Calculated properties

According to DFT (LDA), monoclinic ordered In0.5Al1.5O3 (space group Cm) (+1.6% (010) biaxial strain) has a calculated minimum vertical band gap of 3.232 eV.
According to PBE+U, monoclinic SrLaMn4O7 (space group P21) has a formation enthalpy of -2.48 eV/atom.
At the DFT-r2SCAN level, C15 HfMo2 shows a mean atomic volume of 17.9 Å^3/atom. Experimentally, HfMo2 (Fd-3m) has a volume of 17.90 Å³/atom (diffraction).
At the MACE-MPA-0 (machine-learned potential) level, alpha-BeO (+2% uniaxial strain parallel to [11-20]) shows an elastic strain energy of 2.800 meV/atom and a uniaxial stress (tension positive) of 6.234 GPa.
At the DFT-PBE level, ZrNF (space group F-43m) (+0.5% uniaxial strain along [001]) shows a one-third of the trace of the high-frequency dielectric tensor of 6.747.
According to DFT-r2SCAN, monoclinic ordered WGe0.5Si1.5 (space group Cm) (+1% uniaxial strain parallel to [001]) has a calculated band gap of 0.00 eV.
At the DFT-r2SCAN level, hexagonal Mn3Ni3GeP2 (space group P-6) shows a magnetic moment per atom of 1.09 μB/atom.
According to DFT (LDA), monoclinic Ti2P2As3Br3 (space group Cm) has a mean density of states in a window of roughly ±0.2 eV centred on E_F of 0.529 states/eV per atom.
At the DFT-PBE level, tetragonal Ba3HfO5 (space group I4/mcm) shows a ρ of 6.424 g/cm³, a mean NN distance of 2.312 Å, an a-axis lattice constant of 7.445 Å, a lattice constant c of 12.51 Å and a mean bond length between the Hf site and its 4 nearest neighbours of 1.953 Å.
At the MACE-MPA-0 (machine-learned potential) level, ScYN2 (space group P3m1) (remark: doubtful) shows a mean atomic volume of 15.4 Å^3/atom.
According to DFT-HSE06, orthorhombic BaTiO3 has a calculated minimum vertical band gap of 4.329 eV. In the lab, BaTiO3 (P4mm) shows a smallest direct gap of 3.05 eV (298 K, optical absorption).
According to DFT-PBEsol, tetragonal SrAl2ZrO6 (space group I-42m) (remark: doubtful) has a mean bond length between the Zr site and its 4 nearest neighbours of 2.121 Å.
According to HSE06@PBE, an isolated sheet of Bi2Te3 (uniaxial ε = +2% along the shortest lattice translation) has a calculated band gap of 1.33 eV.
According to DFT-PBEsol, an isolated sheet of ordered ReS1.5Se0.5 has a formation enthalpy of -0.40 eV/atom.
According to DFT (LDA), hexagonal ordered Ge0.5Si0.5C (space group P-6m2) has a mean atomic volume of 14.7 Å^3/atom.
At the DFT-PBE level, monoclinic PtNiGeSi (space group P21) shows a mean atomic volume of 14.4 Å^3/atom.